Simulation summary

tetragonal ordered Mg₀.₃₇₅Hg₀.₃₇₅Zn₀.₂₅O in P4mm, tetragonal by r²SCAN → ΔE_f -1.46 eV/atom
tetragonal Y₄CNO₂ in I4/mmm, tetragonal by HSE06 → calculated VBM–CBM gap 0.00 eV
hexagonal CuNiLa₂Ge₂ in P6̄m2, hexagonal by PET-OMat-S (machine-learned potential) → cell volume per atom 21.8 Å³ per atom
tetragonal PbHgSe₂ in P4̄m2, tetragonal by r²SCAN → calculated VBM–CBM gap 0.38 eV
tetragonal Pd₆WMg in P4/mmm, tetragonal by PET-OMAD-S (machine-learned potential) → cell volume per atom 14.7 Å³ per atom
YMoN3 in Pmc21 by PET-OMat-S+D3(BJ) (machine-learned potential) → ΔE_f -1.06 eV/atom
hexagonal La2O3 in P-3m1, -3% uniaxial strain along [11-20] by r²SCAN (remark: without LO-TO splitting) → highest phonon wavenumber at q = 0 (without LO–TO splitting) 445 cm-1 [experiment: unstrained La2O3 (P-3m1): highest zone-centre phonon 408 cm⁻¹ (single crystal, Raman spectroscopy)]
tetragonal Ca₂Rb₂H₄ClF in I4/mmm, tetragonal by r2SCAN+SOC → ΔE_f -1.36 eV/atom
wurtzite zinc sulphide, under uniaxial strain of -1.5% in the [11̄00] direction by WC → strain energy 1.336 meV/atom, uniaxial normal stress (compression negative) -1.399 GPa
cubic Ge₃N₄ (germanium nitride) in I4̄3d, cubic by PBEsol (remark: doubtful: two programs disagree under PBEsol) → average κ_L at room temperature 66.56 W m-1 K-1, Tr(κ_L)/3 at room temperature with zero isotopic mass variance 75.57 W m-1 K-1
cubic GaRh₇ in Fm3̄m, cubic by PBEsol+DMFT → long-time d-shell moment in the paramagnet (maximum over sites) 0.114 Bohr magnetons, max. d-shell μ_inst 1.347 Bohr magnetons, quasiparticle mass enhancement 1/Z 1.208
orthorhombic Al₂GaBAs₄ in Pmm2, orthorhombic, in the GaAl₂BP₄ lattice by r²SCAN → mean nearest-neighbour distance 2.194 Å, mean distance between the As site and its first-shell neighbors 2.235 Å
tetragonal AgAuPtY in I4̄m2, tetragonal, under uniaxial strain of -0.5% in the [001] direction by PBEsol → cell volume per atom 18.1 Å³ per atom
PdInSn in F-43m by r2SCAN+D3(BJ)-ATM → cell volume per atom 21.8 Å³ per atom
cubic CuMoFr₂I₆ in Fm3̄m, cubic by PBE0 (remark: not the ground state; without LO-TO splitting) → highest phonon wavenumber at q = 0 (without LO–TO splitting) 170 cm-1
Ti8CN in Fm-3m by PET-MAD-S 1.6 (machine-learned potential) → ΔE_f -0.62 eV/atom
triclinic Fe₄As₃PTe₄ in P1, triclinic by r²SCAN → cell volume per atom 17.6 Å³ per atom
orthorhombic SbTaO₄ in Cmc2₁, orthorhombic by SevenNet-0+D3(BJ) (machine-learned potential) → G_VRH 37.36 GPa, Hill-averaged Young's modulus 96.68 GPa, VRH Poisson's ratio 0.294, polycrystalline longitudinal sound velocity 4.170 km/s, isotropic aggregate V_S 2.253 km/s, Θ_D (elastic) 312.2 K
orthorhombic ordered In₀.₂Al₀.₈P in Imm2, orthorhombic, shear strain of +2.25% between the [100] and [001] directions by PBEsol → calculated VBM–CBM gap 1.30 eV
orthorhombic Pd₃MnO₆ in Cmmm, orthorhombic by r²SCAN → volumetric mass density 7.016 g/cc, mean nearest-neighbour distance 2.006 Å, lattice parameter a 7.164 Å, cell parameter along the b axis 9.920 Å, c 3.132 Å, mean interatomic distance between palladium and its 4 nearest neighbouring atoms 1.991 Å
Cu3AsS4 in P-43m, +3% biaxial strain in the (111) plane by HSE12 (remark: without LO-TO splitting) → highest phonon wavenumber at q = 0 (without LO–TO splitting) 368 cm-1
tetragonal ordered Sn₀.₅Si₀.₅P in I4̄2d, tetragonal, in the ZnSiP₂ lattice by HSE03 → calculated VBM–CBM gap 0.00 eV
orthorhombic Pb₂MgS₃ in Immm, orthorhombic by CAM-B3LYP → cell volume per atom 24.2 Å³ per atom
MgHg2Cd2S5 in Imm2 by HSE06 (remark: without LO-TO splitting) → highest phonon wavenumber at q = 0 (without LO–TO splitting) 355 cm-1
monoclinic Lu₃LiNa₂S₆ in C2/m, monoclinic by HSE06 (remark: doubtful: it includes the strain energy of another functional's geometry) → energy of mixing ΔE_mix (reference states: LiLuS₂ and NaLuS₂, both in space group R3̄m) 9.235 meV/atom
NaHBrI in Pm by evGW@r2SCAN → calculated VBM–CBM gap 6.72 eV
MgGa2O4 in Cmcm by PBEsol → cell volume per atom 9.4 Å³ per atom
trigonal PtSn₂S₃Se₃ in P3m1, trigonal, at p = 2 GPa by PET-OMAD-S+D3(BJ) (machine-learned potential) (remark: doubtful: it relaxed to a cell whose proportions differ from the given one's by over 8%; without LO-TO splitting) → highest phonon wavenumber at q = 0 (without LO–TO splitting) 324 cm-1
cubic BiNiHf in F4̄3m, cubic, (110) biaxial strain, ε = -3% by HSE06 → cell volume per atom 19.3 Å³ per atom
orthorhombic ZnSrBa₂ in Cmm2, orthorhombic by r2SCAN+SOC → D(E) averaged from about 0.4 eV below to about 0.4 eV above E_F 1.127 states/eV per atom
tetragonal FeSi₂ (iron disilicide) in P4/mmm, tetragonal, (001) biaxial strain, ε = -2.4% by LDA (remark: without LO-TO splitting) → highest phonon wavenumber at q = 0 (without LO–TO splitting) 559 cm-1
trigonal ordered Sr₂BO₃Br₀.₅Cl₀.₅ in P3m1, trigonal by MACE-MPA-0+D3(BJ) (machine-learned potential) (remark: without LO-TO splitting) → highest phonon wavenumber at q = 0 (without LO–TO splitting) 1214 cm-1